Calculated properties

When Nb4Rh4Sn3Sb (space group P-43m) (+0.5% biaxial strain in the (111) plane) is calculated with hybrid DFT (HSE06), the density of states N(E) averaged over approximately EF ± 0.4 eV is 0.726 states/eV per atom, the strain-induced change in total energy is 0.844 meV/atom and the average in-plane stress (tensile positive) is 1.370 GPa.
Measurements on unstrained BeO (wurtzite, P63mc) find a band gap of 10.6 eV. When wurtzite BeO (-2.25% uniaxial strain along [0001]) is calculated with LDA (VWN), the theoretical band gap Eg is 7.65 eV.
When Sc4S4TeSe (space group Imm2) is calculated with mTASK, the theoretical band gap Eg is 2.63 eV.
When BaMgAg2In2 (space group P-3m1) is calculated with r2SCAN+SOC, the ΔHf is -0.34 eV per atom.
When Pb5SnS6 (space group P-3m1) is calculated with DFT (PBEsol), the mean atomic volume is 25.3 Å^3/atom.
When Mg2GeZn2O5 (space group R3m) (on the lattice of Mg2CdZn2O5) is calculated with DFT (PBEsol), the lowest optical-branch frequency at the BZ center (negative for an imaginary mode) is -62.89 cm⁻¹.
When Sr2RuN2 (space group I4/mmm) is calculated with DFT (PBEsol) (remark: without LO-TO splitting), the highest Γ-point phonon frequency is 815 cm⁻¹.
We ran DFT (PBEsol) on NiCu3Ag2 (space group P-3m1) (-1% uniaxial strain along [0001]) and found that its lowest optical-branch frequency at the BZ center (negative for an imaginary mode) is 52.67 cm⁻¹.
We ran WC on Al3NPAs (space group P3m1) (at 4 GPa) and found that its mean atomic volume is 16.9 Å^3/atom.
When Sn2SiGeSe6 (space group R3) is calculated with DFT (PBEsol), the ΔHf is -0.23 eV per atom.
We ran rVV10 on InGa5Te3Se3 (space group Cm) (+2% uniaxial strain along [010], other dimensions held) and found that its theoretical band gap Eg is 0.33 eV.
When FeNi3 (space group P4/mmm) (on the lattice of FePt3) is calculated with MACE-MPA-0 (machine-learned potential), the Γ-point frequency of the computational cell's topmost phonon branch is 125.1 cm⁻¹.
We ran DFT (PBEsol) on CuZnAlSe3 (space group Cm) (remark: doubtful) and found that its directionally averaged hole effective mass (harmonic mean) is 0.261 m₀.
When CaAl2O4 (space group Fd-3m) is calculated with hybrid DFT (HSE06), the electron effective mass m* is 0.37 m₀.
When anti-CdI2-type Ta2C (+3.6% shear strain between [11-20] and [1-100]) is calculated with OFR2 (remark: doubtful), the mean magnitude of the group velocity on the Fermi surface is 4.160 10⁵ m/s.
When Sr2NF (space group R-3m) (on the lattice of Ba2NF) is calculated with DFT (r2SCAN), the mean distance to the closest neighbouring atom is 2.769 Å and the ⟨d⟩ from the Sr site to its 6 NNs is 2.848 Å.
We ran DFT (PBEsol) on InAlBi2 (space group I-42d) (remark: without LO-TO splitting) and found that its highest Γ-point phonon frequency is 280 cm⁻¹.
When ZrMn2O6 (space group P-31m) is calculated with DFT-LDA (remark: not the ground state), the largest atomic spin magnetic moment is 2.349 μB.
In experiments on ZrO2 (phase not stated), the band gap is 5.8 eV (gate oxide). When rutile-type ZrO2 is calculated with DD-r2SCANH, the theoretical band gap Eg is 5.83 eV.
We ran rVV10 on HfSn2SSe5 (space group P3m1) and found that its mean atomic volume is 26.3 Å^3/atom.
When MgZnSSe (space group R3m) is calculated with hybrid DFT (HSE06), the theoretical band gap Eg is 2.74 eV.
We ran PET-OMAD-S (machine-learned potential) on RbCdGaBr6 (space group P312) and found that its elastic stiffness c44 is 5.78 GPa, its ν_VRH is 0.326, its longitudinal acoustic velocity (polycrystalline average) is 2.449 km s⁻¹, its vt (polycrystal) is 1.245 km s⁻¹ and its Debye temperature from elastic constants is 127.6 K.
When BeSe (space group P6_3/mmc) is calculated with DFT (PBEsol), the mean atomic volume is 14.4 Å^3/atom.
When WMoTaC3 (space group P-6) (on the lattice of WMoCrC3) is calculated with DFT (r2SCAN), the mean distance to the closest neighbouring atom is 2.140 Å and the ⟨d⟩ from the Ta site to its 6 NNs is 2.174 Å.